{"compound": "SOCl2", "space_group": "#2", "method": "rev-vdW-DF2", "ΔHf [eV atom⁻¹]": -0.7}
{"compound": "Ga4SnTe4Se", "space_group": "#160", "method": "r2SCAN+rVV10", "magnetic moment per atom [Bohr magnetons per atom]": 0.0}
{"compound": "infinite-layer CaCuO2", "method": "r2SCAN+rVV10", "ρ_calc [g cm⁻³]": 4.90, "cohesive energy of the solid [eV atom⁻¹]": 5.07}
{"compound": "Ba(CN)2", "space_group": "#137", "method": "r2SCAN meta-GGA", "magnetic moment per atom [Bohr magnetons per atom]": 0.0}
{"compound": "Pr2MoC2", "space_group": "P42/mnm", "method": "r2SCAN meta-GGA", "bulk modulus K [GPa]": 125}
{"compound": "HgIO3", "space_group": "C2/m", "method": "HSE06 hybrid DFT", "cell volume per atom [Å3/atom]": 19}
{"compound": "NaAl3P2Se2", "space_group": "P-4m2", "method": "an optimally tuned hybrid with spin-orbit coupling", "theoretical band-gap energy [eV]": 3.3}
{"compound": "K4HgAs2", "space_group": "#166", "method": "HSE06 hybrid DFT", "theoretical minimum vertical gap between the valence and conduction bands [eV]": 1.39, "ρ_calc [g cm⁻³]": 3.10, "signed distance to the hull of all other phases (positive above) [meV atom⁻¹]": -104}
{"compound": "AlPO4", "space_group": "P63mc", "method": "r2SCAN meta-GGA", "magnetic moment per atom [Bohr magnetons per atom]": 0.0}
{"compound": "CoMo2S4", "space_group": "#12", "method": "r2SCAN meta-GGA", "magnetic moment per atom [Bohr magnetons per atom]": 0.0}
{"compound": "NaHfReH6", "space_group": "#156", "method": "r2SCAN meta-GGA", "ρ_calc [g cm⁻³]": 6.93, "signed distance to the hull of all other phases (positive above) [meV atom⁻¹]": 123, "cohesive energy of the solid [eV atom⁻¹]": 3.45}
{"compound": "EuCd2As2", "space_group": "#164", "method": "r2SCAN meta-GGA", "magnetic moment per atom [Bohr magnetons per atom]": 1.4, "experiment": "saturation moment per atom 1.4 μB (trigonal layered, 4 K, magnetometry)"}